Computed values

formula, space group, method, V/N [Å³/atom], experiment
PbF2, P42/mnm, PBEsol, 20.3, PbF2 (Fm-3m): volume 18.02 Å³/atom (diffraction)